{"compound": "SrCa2Br6", "space_group": "Pbcn", "method": "r2SCAN+rVV10", "enthalpy of formation [eV/atom]": -2.3}
{"compound": "K2ScH4", "space_group": "I4/mmm", "method": "r2SCAN", "theoretical band-gap energy [eV]": 0.0}
{"compound": "Rh10Pt2As3", "space_group": "Cmmm", "method": "r2SCAN", "shear modulus G [GPa]": 83, "Young's modulus (Y) [GPa]": 222}
{"compound": "Pb2PdBr6", "space_group": "P21/c", "method": "r2SCAN+rVV10", "volume per atom [A^3/atom]": 32}
{"compound": "Na2Co3F12", "space_group": "P1, triclinic", "method": "r2SCAN+U", "enthalpy of formation [eV/atom]": -2.2}
{"compound": "SrOs2Ga2B", "space_group": "P4/mmm, tetragonal", "method": "r2SCAN", "total magnetic moment per atom [μ_B/atom]": 0.0}
{"compound": "TiBeB", "space_group": "P-6m2, hexagonal", "method": "r2SCAN", "theoretical band-gap energy [eV]": 0.0}
{"compound": "Li4Ba3Ti2N6", "space_group": "Pnnm, orthorhombic", "method": "r2SCANh", "theoretical band-gap energy [eV]": 2.6}
{"compound": "RbCoCl3", "space_group": "P4/mmm", "method": "r2SCAN+rVV10", "volume per atom [A^3/atom]": 23}
{"compound": "CsH", "space_group": "Ibam, orthorhombic", "method": "r2SCAN", "enthalpy of formation [eV/atom]": -0.2, "observed": "CsH (Fm-3m): formation enthalpy -56.5 kJ/mol, or -0.293 eV/atom (298 K)"}
{"compound": "Ra2SrTeF4", "space_group": "P4/mmm, tetragonal", "method": "r2SCANh", "total magnetic moment per atom [μ_B/atom]": 0.0}
{"compound": "antifluorite Li2S", "method": "r2SCAN", "volume per atom [A^3/atom]": 15, "observed": "volume 15.62 Å³/atom (diffraction)"}